crystal; space group; system; theory; remark; result; measured
Ge2BiSbTe5; P1; P1 order with 67% unlike pairs; LAK; doubtful: it includes the strain energy of another functional's geometry; formation energy 0.01 eV/atom; -
WAs; I4₁md, tetragonal; -; SevenNet-0 (machine-learned potential); -; formation energy 0.06 eV/atom; -
Hf₃Cr₂Al₃; P6₃/mcm, hexagonal; -; MACE-MPA-0 (machine-learned potential); -; atomic volume 16.9 Å^3/atom; -
NaAgSe; P4/nmm, tetragonal; -; PBE; -; atomic volume 22.6 Å^3/atom; -
Ru₂SbS; Pmm2, orthorhombic; -; r2SCAN; -; "D(E) averaged from about 0.2 eV below to about 0.2 eV above EF 0.493 states/eV per atom; avg. Fermi velocity vF 3.885 10⁵ m/s"; -
NbMnCoGa; F4̄3m, cubic; -; LDA; doubtful: it includes the strain energy of another functional's geometry; formation energy -0.28 eV/atom; -
AlB₅N₆; Cm, monoclinic; +2.4% equibiaxial strain in (001); LDA; -; atomic volume 6.7 Å^3/atom; -
CoAg₃; Cmmm, orthorhombic; -; revPBE; -; "D(E) averaged from about 0.2 eV below to about 0.2 eV above EF 0.708 states/eV per atom; avg. Fermi velocity vF 4.519 10⁵ m/s; spin polarization ratio near the Fermi energy -58.66 %; largest local magnetic moment (spin contribution) 1.837 μB"; -
Ba₂SrSn₃O₉; Cmmm, orthorhombic; -; MACE-MPA-0 (machine-learned potential); without LO-TO splitting; highest phonon wavenumber at q = 0 (without LO–TO splitting) 695 cm-1; -
CdHgS2; P3m1; -; PBE0@PBE; -; computed band gap 1.68 eV; -
Al; Im-3m; -; PBE; -; atomic volume 16.9 Å^3/atom; Al (Fm-3m): volume 16.60 Å³/atom (diffraction)
rock-salt BaSe; Fm3̄m, cubic; -; r2SCAN; -; atomic volume 36.7 Å^3/atom; volume 35.94 Å³/atom (diffraction)